GGA-PBE gives dolomite-type C2CdMgO6 in R-3 (-0.5% biaxial strain in the (0001) plane) a cell volume per atom of 10.7 Å3/atom. In experiments on unstrained C2CdMgO6 (R-3), the volume is 10.30 Å³/atom (diffraction).

EAM (force field) gives AlAg3 in Pm-3m a cell volume per atom of 16.9 Å3/atom.

GGA-PBE gives rhombohedral CGa4 in R-3m (-1% biaxial strain in the (0001) plane) a cell volume per atom of 19.6 Å3/atom.

PBE+D3(BJ) gives Mg2SnGeO6 in R3 (+2% biaxial strain in the (11-20) plane) a cell volume per atom of 11.0 Å3/atom.

MACE-MPA-0 (machine-learned potential) gives Ta7W in Im-3m a cell volume per atom of 17.9 Å3/atom.

RPBE predicts that orthorhombic CsF2IPb in Pmmm has a cell volume per atom of 34.3 Å3/atom.

SevenNet-l3i5 (machine-learned potential) gives rhombohedral CdO6Si2Zn in R3 a cell volume per atom of 10.6 Å3/atom.

GGA-PBEsol predicts that Cr3CN2 in P-3m1 has a cell volume per atom of 8.3 Å3/atom.

GGA-PBE gives hexagonal Cd2HoMn9 in P63/mmc a cell volume per atom of 14.8 Å3/atom.

GGA-PBEsol gives Pr2CuO4 in I4/mmm a cell volume per atom of 12.8 Å3/atom. As measured, it has a volume of 13.69 Å³/atom (diffraction).

MACE-MPA-0 (machine-learned potential) predicts that tetragonal GeO6SrTi2 in P4/mmm (at 2 GPa) has a cell volume per atom of 11.9 Å3/atom.

PET-OMat-S (machine-learned potential) predicts that cubic Bi3Ir in Im-3 has a cell volume per atom of 29.6 Å3/atom.